Simulation summary

## PtAu (P-6m2)
DFT (PBEsol) results
cell parameter a: 2.783 Å
c-axis length: 4.770 Å
D_calc: 20.34 g/cc
nearest-neighbor distance averaged over all atoms: 2.783 Å
shortest interatomic distance d_min: 2.783 Å

## ordered In0.5Al0.5Sb (R3m), Pb(Al) center, 1 of 7 replaced
DFT (r2SCAN) results
remark: doubtful: it includes the strain energy of another functional's geometry
substitutional energy: 0.97 eV

## RbLaO2 (R-3m), (11-20) surface plane, thickness t = 3.8 Å
DFT (PBE) results
electron affinity: 1.23 eV

## indium monobismuthide (InBi) (P4/nmm)
PET-OMAD-S (machine-learned potential) results
V/N: 29.0 Å³ per atom
experiment: volume = 29.88 Å³/atom (diffraction)

## InGaZnO4 (R3m), Cd substituting for Ga, 1 in 4
DFT (PBEsol) results
cell parameter a: 3.363 Å
c-axis length: 25.85 Å
mean dopant-site bond length (CN = 5): 2.140 Å
ΔV_atom/V_atom: 2.945 %

## CoFe, (010) film, about 8 Å thick ({110} on the underlying cubic axes), with Mn for the outermost Fe
DFT (PBEsol) results
total magnetic moment per atom: 2.31 μB/atom

## InGaAlAs3 (Imm2), (100) surface, 6.2 Å film
DFT (PBEsol) results
electron affinity: 4.88 eV

## willemite-II trisilicon tetranitride, C(N) center, 1 of 16 replaced
RPBE results
total magnetic moment per cell: 1 μ_B
maximum local spin moment: 0.634 μ_B

## PtPdSi2 (Pmc21), (010) surface, 12.2 Å film
DFT (PBE) results
work function: 4.78 eV

## tantalum(V) oxide (Ta2O5) (Cmmm), (0 1 0) surface plane, thickness t = 13.0 Å
MACE-MPA-0 (machine-learned potential) results
surface formation energy: 0.69 J m⁻²

## Ga5AlSb6 (P3m1), V(Sb)^{0} center (site 5 of 6), 36-atom supercell, elemental reference states
DFT (LDA) results
remark: doubtful: it includes the strain energy of another functional's geometry
formation energy: 3.36 eV

## In4PAsSb2 (R3m), neutral P vacancy, 32-atom cell
DFT (r2SCAN) results
remark: doubtful
total magnetic moment per cell: 0.020 μ_B
maximum local spin moment: 0.002 μ_B

## sidorenkite (Na3MnCPO7)
DFT (PBE) results
remark: doubtful: it includes the strain energy of another functional's geometry
E_form: -1.93 eV/atom

## wurtzite SiGe (P63mc), (11-20) surface, 7.9 Å film, hydrogen-capped
DFT (PBE) results
electron affinity: 3.11 eV

## GaVC2 (P63mc), (11-20) surface plane, thickness t = 4.9 Å
DFT (LDA) results
electron affinity: 4.44 eV

## ordered AlP0.5As0.5 (P3m1), Ge(Al) center (site 3 of 6), 1 of 24 replaced
DFT (r2SCAN) results
remark: doubtful: the moment doesn't fit the electron count, so bands are partly filled on this k-mesh
total magnetic moment per cell: 0.556 μ_B
maximum local spin moment: 0.079 μ_B